First-principles data

Q: What does DFT-HSE06 give for D03-ordered Fe3Al (+1.2% biaxial strain parallel to (111))?
A: The density of electronic states g(E) within roughly 0.2 eV on either side of the Fermi level is 0.390 states/eV per atom, the spin polarisation near the Fermi level is -38.25 %, the maximum site-projected spin moment is 2.998 μ_B, the E_strained − E_unstrained is -5.600 meV atom⁻¹ and the average in-plane normal stress (+ tensile, − compressive) is -0.819 GPa.
As measured, unstrained Fe3Al (Fm-3m) has an ordered moment of 2.18 μB (for Fe).

Task: estimate the DFT (LDA) result for orthorhombic TaMo5 (space group Cmmm, No. 65) (-1% biaxial strain parallel to (001)).
Answer: density of electronic states g(E) within roughly 0.2 eV on either side of the Fermi level 0.511 states/eV per atom

Q: What does DFT-HSE06 give for monoclinic MoTiSiGe3 (space group C2, No. 5) ((010) biaxial strain, ε_∥ = -2.25%, ε_⊥ = 0)?
A: The density of electronic states g(E) within roughly 0.2 eV on either side of the Fermi level is 0.206 states/eV per atom, the E_strained − E_unstrained is 23.00 meV atom⁻¹ and the average in-plane normal stress (+ tensile, − compressive) is -11.94 GPa.

Task: estimate the HISS result for Ge7C (space group Amm2).
Answer: density of electronic states g(E) within roughly 0.2 eV on either side of the Fermi level 0.036 states/eV per atom

Task: estimate the DFT-PBEsol result for orthorhombic InGa2Zn (space group Pmmm, No. 47).
Answer: density of electronic states g(E) within roughly 0.2 eV on either side of the Fermi level 0.365 states/eV per atom, mean Fermi speed 10.08 10⁵ m/s, Hill shear modulus 11.71 GPa, Young's modulus E in the Hill approximation 32.88 GPa, ħω_p (directional average) 9.245 eV and direction-averaged resistivity scaling figure of merit (ρ_0λ) 7.802 10⁻¹⁶ Ω m²

Task: estimate the LDA (VWN) result for rhombohedral NiCu2In4 (space group R-3m, No. 166) (+3% biaxial strain parallel to (0001)).
Answer: density of electronic states g(E) within roughly 0.2 eV on either side of the Fermi level 0.440 states/eV per atom

Task: estimate the DFT-PBEsol result for trigonal Sb2AlP2As (space group P-3m1, No. 164).
Answer: density of electronic states g(E) within roughly 0.2 eV on either side of the Fermi level 0.380 states/eV per atom, Hill shear modulus 40.86 GPa, Young's modulus E in the Hill approximation 106.0 GPa, C11 135.2 GPa, C12 54.40 GPa and C13 68.82 GPa

Q: What does DFT-HSE06 give for orthorhombic LuSi (space group Cmcm, No. 63)?
A: The density of electronic states g(E) within roughly 0.2 eV on either side of the Fermi level is 0.360 states/eV per atom.

Q: What does DFT-r2SCAN give for tetragonal Ti3Fe2Zn (space group P4/mmm, No. 123) (at p = 7.5 GPa)?
A: The density of electronic states g(E) within roughly 0.2 eV on either side of the Fermi level is 0.327 states/eV per atom.

Task: estimate the SG4 result for HfWSi2C4 (space group P3m1).
Answer: density of electronic states g(E) within roughly 0.2 eV on either side of the Fermi level 0.333 states/eV per atom

Q: What does DFT (LDA) give for orthorhombic RuIr5 (space group Cmmm, No. 65) (+3% biaxial strain parallel to (001))?
A: The density of electronic states g(E) within roughly 0.2 eV on either side of the Fermi level is 0.949 states/eV per atom.

Q: What does DFT-PBEsol give for NbSiAs (space group P4/nmm) (-2% biaxial strain in the (110) plane)?
A: The density of electronic states g(E) within roughly 0.2 eV on either side of the Fermi level is 0.190 states/eV per atom, the ħω_p (directional average) is 2.387 eV, the direction-averaged resistivity scaling figure of merit (ρ_0λ) is 39.22 10⁻¹⁶ Ω m², the E_strained − E_unstrained is 17.32 meV atom⁻¹ and the average in-plane normal stress (+ tensile, − compressive) is -9.164 GPa.